DFT results

According to PBE, perovskite BaSnO₃ (-1.5% uniaxial strain along [110]) has a calculated minimum direct energy gap of 1.106 eV. Experiment gives unstrained BaSnO3 (Pm-3m) a smallest direct gap of 3.5 eV (single crystal, onset of direct absorption, approximate, ellipsometry).
At the PBE0 level, rock-salt YN (+1.6% biaxial strain in the (001) plane) shows a calculated minimum direct energy gap of 2.322 eV. Experiment gives unstrained YN (Fm-3m) a smallest direct gap of 1.45 eV (powder, optical absorption edge).
At the TPSS level, ordered Si₂.₅Ge₀.₅C₂ [P3m1] (remark: doubtful: it includes the strain energy of another functional's geometry) shows a heat of formation of -0.09 eV/atom.
At the SCAN level, Al1 Ga2 N3 [P3m1] (P3m1 order with 17% unlike pairs) shows a calculated E_g of 2.93 eV. As measured, Al1 Ga2 N3 (alloy, P63mc) has a band gap of 4.09 eV (film, photoluminescence peak).
At the PBE level, MoCo2Al [Fm-3m] (+3% uniaxial strain along [001], other dimensions held) shows a density of states within about 0.2 eV of the Fermi energy of 0.855 states/eV per atom, a mean magnitude of the group velocity on the Fermi surface of 2.451 10⁵ m/s, a spin polarization ratio near the Fermi energy of 34.66 % and a maximum spin magnetic moment on a single atom of 1.161 μB.
According to PBEsol, NaSn3 [Pm-3m] (remark: without LO-TO splitting) has an ω_max(Γ) of 173 cm^-1.
According to HSE06@PBE, MgZn2O3 [Cm] (+1% uniaxial strain along [010]) has a calculated E_g of 3.14 eV. In experiments on MgZn2O3 (alloy, P63mc), the band gap is 3.99 eV (film, optical transmission).
According to r²SCAN, Mo1 N2 O2 Re1 [Pc] (at 4 GPa) has a calculated E_g of 0.00 eV.
According to PBEsol, H2NbBiO6 [R-3] has an atomic volume of 9.5 Å³ per atom.
According to PBE, Co1 Cu3 [R3̄m] has an atomic volume of 11.6 Å³ per atom.
At the r²SCAN level, Cs2Pb2Cl3Br3 [P-4m2] shows a calculated minimum direct energy gap of 2.222 eV. Experiment gives CsPbBr1.5Cl1.5 (alloy, Pnma) a band gap of 2.6 eV (diffuse reflectance).
At the LDA level, ordered Sn₀.₂₅Ge₀.₇₅O₂ [Immm] shows a calculated E_g of 1.14 eV.
According to PBEsol, Mn1 O1 [R3̄m] (-1.5% biaxial strain in the (0001) plane) has a lattice parameter along the a axis of 3.098 Å, a lattice constant c of 7.414 Å, a mass density of 5.733 g cm⁻³, a ⟨d_NN⟩ of 2.174 Å, a shortest O nearest-neighbour distance of 2.174 Å and a longest O bond length in the first coordination shell of 2.174 Å. As measured, unstrained Mn1 O1 (NaCl type, rhombohedrally distorted, R-3m) has a = 4.45 Å. As measured, unstrained Mn1 O1 (manganosite, Fm-3m) has a density of 5.36 g/cm³.
According to PET-OMAD-S (machine-learned potential), BeCd3S2Se2 [P3m1] (remark: without LO-TO splitting) has an ω_max(Γ) of 565 cm^-1.
At the PBE+D3(BJ) level, W3MoS2Se6 [P3m1] (+1.2% uniaxial strain along [11-20]) (remark: doubtful) shows an effective mass of electrons of 0.54 m_0.
According to LDA, monoclinic ZrO₂ (-3% biaxial strain in the (001) plane) (remark: doubtful) has a directionally averaged hole effective mass (harmonic mean) of 2.075 m_0.
According to PET-OMat-S (machine-learned potential), C6 Si5 Sn1 [P3m1] has a heat of formation of 0.01 eV/atom.
At the PET-MAD-S 1.6 (machine-learned potential) level, ordered NbAs₀.₂₅P₀.₇₅ [Cm] shows an energy relative to the C2 ordering of -4.904 meV per atom.
At the PBE level, Ba2 O6 Sn1 Zr1 [Fm3̄m] (remark: without LO-TO splitting) shows an ω_max(Γ) of 731 cm^-1.
At the PET-OMat-S (machine-learned potential) level, Al2 O6 Sc1 Y1 [P3̄m1] shows an atomic volume of 11.3 Å³ per atom.
At the PBEsol level, Mo1 Nb1 S8 Ti2 [C2/m] (+0.5% biaxial strain in the (100) plane) shows a density of states within about 0.4 eV of the Fermi energy of 0.479 states/eV per atom, an E_strain of 0.166 meV per atom and an average in-plane normal stress (+ tensile, − compressive) of 0.528 GPa.
According to HSE03, O8 Ti1 V3 [C2/m] (+0.75% shear strain between [100] and [010]) has a net spin moment of 0.25 Bohr magnetons per atom.
At the PBE0 level, beta-Si3N4 [P63/m] shows a calculated E_g of 6.54 eV. As measured, Si3N4 (amorphous) has a band gap of 5.0 eV (approximate value).
According to PBEsol, ordered Zr₀.₅Ti₀.₅Si₂ [P2/c] has a calculated E_g of 0.00 eV.
At the PBE+D3(BJ) level, Te5 Zr1 [Cmcm] shows a longest Te bond length in the first coordination shell of 3.503 Å.
According to rev-vdW-DF2, anti-NiAs-type NbN (remark: doubtful) has a mean magnitude of the group velocity on the Fermi surface of 4.037 10⁵ m/s.
At the r²SCAN level, D022 Pd₃In (started as I4/mmm (form 2)) shows a density of states within about 0.2 eV of the Fermi energy of 0.359 states/eV per atom, a mean magnitude of the group velocity on the Fermi surface of 7.342 10⁵ m/s, a G_Hill of 47.94 GPa, a polycrystalline Young's modulus (Hill) of 130.8 GPa, a c11 of 208.2 GPa and a c12 of 121.3 GPa.
According to PET-OMAD-S (machine-learned potential), ordered AlP₀.₆As₀.₂Sb₀.₂ [R3m] has a lowest ω_opt(Γ) (< 0 if imaginary) of 46.38 cm^-1.
At the PET-MAD-S 1.6+D3(BJ) (machine-learned potential) level, Bi1 F8 Ta1 [Cmmm] shows a heat of formation of -3.00 eV/atom.
At the rev-vdW-DF2 level, PbCuO2 [P4mm] shows a heat of formation of -0.91 eV/atom.
At the GFN1-xTB (tight binding) level, C1 Si1 [Ama2] shows an atomic volume of 12.0 Å³ per atom. As measured, C1 Si1 (R3m) has a volume of 10.36 Å³/atom (diffraction).
At the PET-MAD-S 1.6 (machine-learned potential) level, TiWAl4 [Amm2] shows an atomic volume of 15.2 Å³ per atom.